Computed values

ZnAl2O4 spinel (space group #227) by DFT (PBEsol) -> formation energy per atom -2.74 eV/atom; vs measured: formation enthalpy -2071 kJ/mol (298 K)
(110) NaTl-type LiAl surface, 20.2 Å thick by r2SCAN+D3(BJ) -> surface energy 0.99 J m-2
(110) tetragonal C1 N1 Nb1 Ti1 surface (space group #123), 6.6 Å thick by DFT (PBEsol) -> density of electronic states g(E) within roughly 0.2 eV on either side of the Fermi level 0.406 states/eV per atom
rhombohedral Ge1 Se1 Sn1 Te1 (space group #160) by DFT (PBEsol) -> bulk modulus B 45 GPa
TaNb2N3, (10-10) film, about 7 Å thick ({11-20} on the underlying hexagonal axes), with C for the outermost N by DFT (r2SCAN) -> WF 4.22 eV
monoclinic Hf1 S4 V1 (space group #10), isolated sheet, layer count 1 by DFT (PBEsol) (remark: doubtful: it includes the strain energy of another functional's geometry) -> formation energy per atom -1.19 eV/atom
(0001) trigonal Fe2 Mn1 surface (space group #164), 9.5 Å thick by DFT (PBE) (remark: doubtful) -> net spin moment 1.30 Bohr magnetons per atom
trigonal Al1 Ga5 N6 (space group #157), neutral N vacancy (site 1 of 3), 36-atom supercell by DFT (PBE) -> mean outward relaxation of the nearest neighbours around the defect -0.052 angstrom, largest displacement of a host atom 0.083 angstrom
(110) cubic Ba2 Nb1 O6 Y1 surface (space group #225), 9.0 Å thick by DFT (r2SCAN) -> mean nearest-neighbour (NN) spacing 2.153 angstrom, height difference between the highest and lowest nuclei in the film 8.522 angstrom, separation of the closest pair of atoms 1.837 angstrom
monoclinic Ge3 N8 Si3 (space group #9) by DFT (PBE) -> Hill-averaged shear modulus G_H 107.0 GPa, Hill-averaged Young's modulus 269.7 GPa
zinc-blende GaAs (space group #216), neutral Ga vacancy, 54-atom supercell by PBE+D3(BJ) (remark: doubtful: the moment doesn't fit the electron count, so bands are partly filled on this k-mesh) -> computed max. energy gap near E_F 0.284 eV, computed energy separation between the highest filled and lowest empty states 0.000 eV; vs measured: undoped GaAs (sphalerite, F-43m): band gap 1.42 eV (298 K)
monoclinic Hg1 Mg3 O6 Zn2 (space group #5), N on the O site (site 2 of 3), site fraction 1/18 by hybrid DFT (HSE06) -> computed energy separation between the highest filled and lowest empty states 1.816 eV, net spin magnetic moment per cell 1 Bohr magnetons, maximum site-projected spin moment 0.549 Bohr magnetons
S3 Sb4 Te3, I on the Te site (site 1 of 3) in a sheet, site fraction 1/6 by DFT (PBEsol) (remark: doubtful) -> WF 4.91 eV
rhombohedral Cd1 Cl2 (space group #166) by HSE06@PBE -> computed minimum vertical band gap 4.985 eV; vs measured: band gap 6.4 eV (single crystal, near-normal-incidence reflectance)
beta-Si3N4 (space group #176), S on the N site (site 1 of 2), site fraction 1/24 by r2SCAN+rVV10 (remark: doubtful: it includes the strain energy of another functional's geometry) -> substitution energy E_sub 5.98 eV
tetragonal BiOI (space group #129), isolated sheet, layer count 2 by HSEsol -> computed electronic band gap 2.21 eV; vs measured: bulk BiOI (matlockite, P4/nmm): band gap 1.7 eV (indirect, approximate value)